Simulation summary

Compound & Space group & Case & Method & Remark & Result & experiment \\
\hline
zinc monoxide (ZnO) & P3m1, #156 & - & M08-HX & - & calculated smallest direct gap 5.903 eV; median energy of the optical transitions 14.77 eV & ZnO (hexagonal, P63mc): band gap = 3.35 eV \\
PdPtSe2O6 & P-1 & -3% uniaxial strain along [001], other dimensions held & hybrid DFT (HSE06) & - & calculated smallest direct gap 2.831 eV & - \\
ZnCu2In2S5 & P1, #1 & - & hybrid DFT (HSE06) & - & calculated smallest direct gap 1.010 eV & - \\
AsOI & P-1, #2 & - & rVV10 & - & calculated smallest direct gap 1.649 eV & - \\
Ga5Al3Se5S3 & P3m1 & +1.5% uniaxial strain along [1-100] & HSE06+D3 & - & calculated smallest direct gap 2.252 eV; energy relative to the unstrained cell 1.430 meV/atom; uniaxial stress, positive in tension 1.378 GPa & - \\
C7H9NO2S & P1, #1 & at 2 GPa & HSE06+D3(BJ) & - & calculated smallest direct gap 4.925 eV & - \\
C7H6ClNO2 & P-1 & - & HSE06+D3 & - & calculated smallest direct gap 4.730 eV & - \\
strontium pyroniobate (Sr2Nb2O7) & C2/m, #12 & - & GW (G0W0@HSE06) & - & calculated smallest direct gap 6.861 eV & Sr2Nb2O7 (layered perovskite, Cmc21): band gap = 3.87 eV (powder, UV-vis diffuse reflectance spectroscopy) \\
CuGa2AsSe2 & I-4m2 & - & hybrid DFT (HSE06) & - & calculated smallest direct gap 0.911 eV; median energy of the optical transitions 5.041 eV & - \\
BiGaCl6 & R-3, #148 & - & RS-DDH & - & calculated smallest direct gap 4.226 eV & - \\
LaSc3As4Se4 & Pm, #6 & +0.75% biaxial strain in the (010) plane & hybrid DFT (HSE06) & - & calculated smallest direct gap 0.957 eV; energy relative to the unstrained cell 0.703 meV/atom; mean in-plane stress, positive in tension 1.029 GPa & - \\
Li2Y2SiS6 & Cc, #9 & - & hybrid DFT (HSE06) & - & calculated smallest direct gap 3.442 eV & - \\
CO2 & Pbcn & at 4 GPa & HSE06+D3 & - & calculated smallest direct gap 8.587 eV & - \\
Au2ClF3 & C2 & - & HSE06+D3(BJ) & - & calculated smallest direct gap 0.414 eV & - \\
ordered PbCd0.5Zn0.5Se2 & Pm, #6 & at 2 GPa & DFT (PBEsol) & - & calculated smallest direct gap 1.464 eV & - \\
CsKLaBiSe4 & P2/m, #10 & - & mBEEF & - & calculated smallest direct gap 2.158 eV & - \\
LuScCu2O2Se2 & P4mm, #99 & at 20 GPa & LC-ωPBE & - & calculated smallest direct gap 7.915 eV & - \\
HfPtS3Te & P3m1, #156 & +4.5% uniaxial strain along [0001] & MN15-L & - & calculated smallest direct gap 1.229 eV & - \\
C4H12I6O4Ta2 & P-1, #2 & on the lattice of C4H12Br6O4Ta2 & DFT-LDA & - & calculated smallest direct gap 1.533 eV & - \\
Li9BiSb2 & Immm, #71 & +1.5% biaxial strain in the (001) plane, other dimensions held & evGW@r²SCAN & - & calculated smallest direct gap 1.405 eV & - \\
C4H4I2ZnN2 & Imma, #74 & at 6 GPa & sX-LDA & - & calculated smallest direct gap 1.919 eV & - \\
3R-molybdenum(IV) selenide & - & +2% uniaxial strain along [0001], other dimensions held & rev-vdW-DF2 & - & calculated smallest direct gap 1.490 eV & unstrained MoSe2 (P63/mmc): smallest direct gap = 1.55 eV (single crystal, 300 K, A exciton transition energy, exciton binding not added, piezoreflectance) \\
AlHf2NbO8 & I-4m2, #119 & -2.4% biaxial strain in the (001) plane, other dimensions held & hybrid DFT (HSE06) & - & calculated smallest direct gap 4.162 eV; median energy of the optical transitions 10.60 eV; energy relative to the unstrained cell 23.08 meV/atom; mean in-plane stress, positive in tension -13.09 GPa & - \\
C10H8FNO2S & P-1, #2 & - & DFT (r2SCAN) & - & calculated smallest direct gap 4.457 eV & - \\
ordered In0.8Al0.2P0.8Sb0.2 & Imm2, #44 & +1.5% biaxial strain in the (001) plane & hybrid DFT (HSE06) & - & calculated smallest direct gap 0.991 eV; median energy of the optical transitions 4.527 eV & - \\
zircon lutetium vanadate & - & -1% uniaxial strain along [110] & DD-PBE0 & - & calculated smallest direct gap 4.928 eV & unstrained LuVO4 (I41/amd): band gap = 3.87 eV (luminescence excitation spectra) \\
C17H10N5O8Te4 & P-1, #2 & - & r²SCAN+D3(BJ) & - & calculated smallest direct gap 0.966 eV & - \\
C24H18N6 & P-1, #2 & at 0.5 GPa & HSEsol & - & calculated smallest direct gap 0.517 eV & - \\
ordered Cd0.25Zn0.75O & R-3m, #166 & +2% biaxial strain in the (0001) plane & hybrid DFT (HSE06) & - & calculated smallest direct gap 1.909 eV; median energy of the optical transitions 8.790 eV & Cd0.25Zn0.75O (alloy, P63mc): band gap = 2.46 eV (film, near-band-edge luminescence) \\
lead hafnium oxide (PbHfO3) & R-3, #148 & - & hybrid DFT (HSE06) & doubtful: it relaxed to a cell whose proportions differ from the given one's by over 8% & calculated smallest direct gap 4.956 eV & PbHfO3 (perovskite, Pbam): band gap = 3.4 eV (optical measurement) \\
CaMg5As4 & P-3m1 & +2% biaxial strain in the (0001) plane, other dimensions held & mBJ & - & calculated smallest direct gap 1.798 eV & - \\
gamma-tungstia & - & - & vdW-DF3-opt1 & - & calculated smallest direct gap 1.475 eV & smallest direct gap = 3.5 eV (direct optical gap, photoelectrochemical) \\